Computed values

| crystal | space group | case | measured | method | result |
|---|---|---|---|---|---|
| Cu2ZnGeTeS3 | #8 | - | - | r²SCAN | phononic thermal conductivity κph parallel to the crystallographic a axis at 300 K from the BTE at the r2SCAN level 7.29 W/(m·K); b-axis lattice thermal conductivity at 300 K from the Boltzmann transport equation with r2SCAN 5.82 W/(m·K); κL,c(300 K) from DFT (r2SCAN) + phonon BTE 6.60 W/(m·K); cutoff MFP giving half of the total lattice thermal conductivity at 300 K by the BTE with the r2SCAN meta-GGA 132.4 nm; isotope-pure κph at T = 300 K, averaged over directions (BTE, r2SCAN) 6.58 W/(m·K); four-phonon (4ph) share of scattering among the phonons responsible for heat transport at 300 K from the Peierls–Boltzmann equation in r2SCAN 13.0 % |
| CaNd3Sc4Te8 | #164 | - | - | r²SCAN | E_f -1.50 eV/atom |
| Sr4V2O4(Se2O5)(SeO3)4 | #43 | - | band gap = 2.66 eV (powder, UV-vis diffuse reflectance) | DD-RSH-CAM with spin-orbit coupling | calculated Eg 5.95 eV |
| CdSb2Te4 | R-3m | temperature: 600, bands: hse06, carriers: holes, doping: 19 | - | phonons at Γ and the response to a field (r2SCAN+rVV10) | DC dielectric constant specified in the AMSET settings 88.3; effective polar optical phonon energy 17 meV |